Simulation summary

According to PBE0, tetragonal Mg$_2$SSe (I$\bar{4}$2d, No. 122) has a calculated band gap of 4.63 eV.
According to HSE, tetragonal NbMo$_4$Pt$_2$Al (P$\bar{4}$m2, No. 115) has a lowest optical phonon at the zone centre (negative if imaginary) of 90.05 cm⁻¹.
At the rVV10 level, orthorhombic bismuth trisulfide (under uniaxial strain of -0.8% in the [001] direction) (remark: without LO-TO splitting) shows a highest zone-center phonon frequency of 279 cm⁻¹.
According to PET-OMAD-S (machine-learned potential), NaLiTa2S4 (P-3m1) (-1.5% biaxial strain in the (0001) plane, other dimensions held) has an energy relative to the unstrained cell of 5.711 meV/atom and a mean in-plane stress, positive in tension of -3.843 GPa.
According to HISS+SOC, trigonal TaPt$_2$SSe$_5$ (P3m1, No. 156) (P = 3 GPa) has a calculated band gap of 0.00 eV.
At the PET-MAD-S 1.6 (machine-learned potential) level, orthorhombic Sn$_2$GeSi (Fmm2, No. 42) shows a volume of 29.5 Å³ per atom.
According to r²SCAN, tetragonal Ca$_2$VO$_4$ (I4/mmm, No. 139) has a lowest optical phonon at the zone centre (negative if imaginary) of 136.8 cm⁻¹.
According to GGA-PBEsol, orthorhombic TaNb$_3$Ni$_2$ (Fmm2, No. 42) has a volume of 15.2 Å³ per atom.
At the r²SCAN level, cubic ZrNbF$_6$ (Fm$\bar{3}$m, No. 225) (remark: doubtful: a missing or small moment may come from starting with too little spin, or none) shows a density of states within about 0.2 eV of the Fermi level of 1.159 states/eV per atom.
At the r²SCAN level, cubic LiScC (F$\bar{4}$3m, No. 216) (under uniaxial strain of +1% in the [111] direction) shows an energy relative to the unstrained cell of 0.429 meV/atom and a uniaxial stress, positive in tension of 1.226 GPa.
According to r²SCAN, trigonal MgLuPt$_2$Al$_2$ (P$\bar{3}$m1, No. 164) has a formation energy of -1.03 eV per atom.
At the r²SCAN level, hexagonal Ru$_2$Rh (P$\bar{6}$m2, No. 187) shows a volume of 13.6 Å³ per atom.
According to MACE-MPA-0+D3(BJ) (machine-learned potential), tetragonal Ga$_3$BP$_4$ (P$\bar{4}$m2, No. 115) (biaxially strained by +2.25% in the (001) plane, cell otherwise fixed) has a lowest optical phonon at the zone centre (negative if imaginary) of 82.16 cm⁻¹.
According to r2SCAN+D4, tetragonal AgInGa$_4$S$_4$Se$_4$ (P$\bar{4}$2m, No. 111) has a formation energy of -0.71 eV per atom.
According to GGA-PBEsol, monoclinic Sc$_4$AlGa$_3$ (Cm, No. 8) has a formation energy of -0.58 eV per atom.
According to r²SCAN, tetragonal Mg$_5$S$_2$Te$_3$ (I$\bar{4}$m2, No. 119) ([110], [001] shear strain component = +3.6%) (remark: without LO-TO splitting) has a highest zone-center phonon frequency of 329 cm⁻¹.
At the MS-B86bl level, monoclinic Hg$_2$Zn$_2$Se$_3$S (C2, No. 5) (remark: doubtful: it includes the strain energy of another functional's geometry) shows a formation energy of -0.39 eV per atom.
According to DFT-LDA, cubic SrYAl$_4$ (F$\bar{4}$3m, No. 216) has a density of states within about 0.2 eV of the Fermi level of 0.565 states/eV per atom, a shear modulus (Hill average) of 51.44 GPa, a Young's modulus (Hill average) of 124.2 GPa, an elastic constant C11 of 142.1 GPa, an elastic constant C12 of 34.93 GPa and an elastic constant C44 of 50.07 GPa.
At the GGA-PBEsol level, Sn2GePb5 (Pm) (+3% biaxial strain in the (001) plane) shows a density of states within about 0.2 eV of the Fermi level of 0.257 states/eV per atom and a mean in-plane stress, positive in tension of 1.618 GPa.
At the RPA@r2SCAN level, Ta2Si (I4/mcm) shows a formation energy of -0.56 eV per atom. Measurements on Ta2Si (I4/mcm) find a formation enthalpy of -127 kJ/mol, or -0.438 eV/atom (298 K).
According to HSE, orthorhombic CdHgSTe (Pmm2, No. 25) (biaxially strained by +1.6% in the (001) plane, cell otherwise fixed) has a calculated smallest direct gap of 0.256 eV.
According to DFT-LDA, hexagonal CaNiZn$_4$ (P$\bar{6}$m2, No. 187) (remark: doubtful: it includes the strain energy of another functional's geometry) has a formation energy of -0.26 eV per atom.
At the SevenNet-0 (machine-learned potential) level, B19 WIr (Pmma) shows a volume of 15.2 Å³ per atom. In the lab, it shows a volume of 14.78 Å³/atom (diffraction).
According to r²SCAN, Ti2VZn (P4/mmm) has a lattice constant a of 3.124 Å, a lattice constant c of 6.264 Å, a density of 5.762 g/cm³ and a mean distance to the nearest neighbour of 2.685 Å.